DFT results

With DFT (PBE), we obtain for SiGe [Amm2] (+2.4% biaxial strain in the (100) plane) a ⟨σ∥⟩ (tension positive) of 3.877 GPa. Calculations on half-Heusler ZrCoBi (+0.75% uniaxial strain along [110]) with r2SCAN meta-GGA yield a computed smallest valence-to-conduction band gap at the same k-point of 1.860 eV. With PET-OMat-S+D3(BJ) (machine-learned potential), we obtain for cubic cesium lead fluoride [Pm-3m] a volume of 23 Å^3/atom. As measured, it has a volume of 21.77 Å³/atom (diffraction). Calculations on HfSSe [P-3m1] with PBE+D3(BJ) (remark: doubtful) yield a volume of 23 Å^3/atom. With DFT (PBE), we obtain for monoclinic Pt2Ni2GeSi3 [Pm] (+1.6% biaxial strain in the (100) plane) a N(E) within ~0.2 eV of EF of 0.375 states/eV per atom and a ⟨σ∥⟩ (tension positive) of 3.342 GPa. Calculations on white tin (tin) (+2% biaxial strain in the (001) plane, other dimensions held) with DFT (PBE) yield a N(E) within ~0.2 eV of EF of 0.492 states/eV per atom and an avg. Fermi velocity vF of 12.55 10⁵ m/s. Calculations on tetragonal calcium metatantalate (CaTa2O6) [P42/mnm] with HSE06@PBE yield a computed smallest valence-to-conduction band gap at the same k-point of 4.487 eV. With DFT (PBEsol), we obtain for rhombohedral CsGa7 [R-3m] (+2% uniaxial strain along [0001], other dimensions held) a N(E) within ~0.4 eV of EF of 0.212 states/eV per atom, a strain-induced change in total energy of 1.907 meV atom⁻¹ and a σ (uniaxial, tension positive) of 1.604 GPa.